First-principles data

Formula	Space group	System	Functional	Remark	Result	lab value
PbSi2	P2/m	-	TASK	-	near-Fermi-level density of states (DOS, window half-width ≈ 0.4 eV) 0.091 states/eV per atom	-
3R-tungsten disulphide	R3m	-	DFT-LDA	-	V/N 16.9 A^3/atom	volume 17.74 Å³/atom (diffraction)
magnesium metavanadate (MgV2O6)	C2/m	ε_biax = -1.6% in the (010) plane	r2SCANh	-	calculated Eg^dir 4.025 eV	-
Cd2TeSe	P-4m2	-	DFT-LDA	-	electron band mass 0.04 mₑ	-
BaSrMgIn	F-43m	-	PET-OMat-S (machine-learned potential)	-	longitudinal sound velocity vl (polycrystalline) 3.211 km s⁻¹; polycrystalline shear wave velocity 1.872 km s⁻¹; θD from elastic constants 185.2 K	-
F8MoOW	Cm	-	DFT-LDA	-	largest on-site spin moment 1.196 Bohr magnetons	-
AlRu2Ti	C2/m	-	HISS	-	calculated bandgap 0.00 eV	-
Ge3Si2	I41/amd	-	MACE-MPA-0 (machine-learned potential)	-	V/N 22.0 A^3/atom	-
BaO7Te2Zn	Ama2	at a pressure of 2.5 GPa	DD-r2SCANH	-	calculated bandgap 4.55 eV	-
Ge2LaMgNi2	P-3m1	-	PET-OMat-S (machine-learned potential)	-	V/N 17.9 A^3/atom	-
Cd2MgTe3	Cmc21	ε_[001] = -2.25%, uniaxial	MACE-MPA-0 (machine-learned potential)	-	V/N 35.8 A^3/atom	-
Al5As3P2	Cm	-	PET-OMAD-S (machine-learned potential)	-	ΔEf -0.48 eV atom⁻¹	-
AlNY3	Pm-3m	ε_biax = -0.8% in the (111) plane	DFT (r2SCAN)	-	near-Fermi-level density of states (DOS, window half-width ≈ 0.2 eV) 0.392 states/eV per atom; direction-averaged ωp 3.247 eV; basal-plane Drude plasma energy ħω_p 3.253 eV; Drude ħω_p (c-axis component) 3.236 eV; mean ρ0 × λ over crystal directions 22.11 10⁻¹⁶ Ω m²; (ρλ)_ab 22.06 10⁻¹⁶ Ω m²	-
Cu2Ti3	I4/mmm	at a pressure of 8 GPa	DFT (PBEsol)	without LO-TO splitting	highest-frequency Γ mode without LO–TO splitting 325 cm⁻¹	-
B2NP	Pmn21	-	DFT (r2SCAN)	-	electron band mass 0.61 mₑ	-
Mg2ZrSO3	Cm	-	DFT-LDA	-	electron band mass 0.51 mₑ	-
PtSe6TiZr	P312	-	optB88-vdW	-	frequency of the lowest Γ-point optical mode (negative values denote imaginary frequencies) -57.18 cm⁻¹	-
As2MgO6	P-31m	-	HSE12s	-	calculated bandgap 5.65 eV	-
InPt4Y	F-43m	-	vdW-DF-cx	doubtful: it includes the strain energy of another functional's geometry	ΔEf -0.81 eV atom⁻¹	-
InN5Sc3Y	Imm2	-	DFT (PBEsol)	-	hole effective mass mh* harmonically averaged over directions 0.455 mₑ; shear modulus (VRH average) 129.9 GPa; Young's modulus E in the Hill approximation 318.5 GPa; ν_VRH 0.226; longitudinal sound velocity vl (polycrystalline) 8.081 km s⁻¹	-
YCuAs	P63/mmc	-	TM	-	near-Fermi-level density of states (DOS, window half-width ≈ 0.2 eV) 0.580 states/eV per atom	-
SSe2TeZn4	P-4m2	-	GAM	-	elastic tensor component C33 67.87 GPa; elastic tensor component C44 33.62 GPa; ν_VRH 0.266; longitudinal sound velocity vl (polycrystalline) 4.122 km s⁻¹; polycrystalline shear wave velocity 2.329 km s⁻¹; θD from elastic constants 262.9 K	-
CdO6Sn2Sr	R3	-	HSEsol	-	calculated bandgap 3.10 eV	-
Cd2MgTe4Zn	R3m	-	AM05	-	V/N 32.9 A^3/atom	-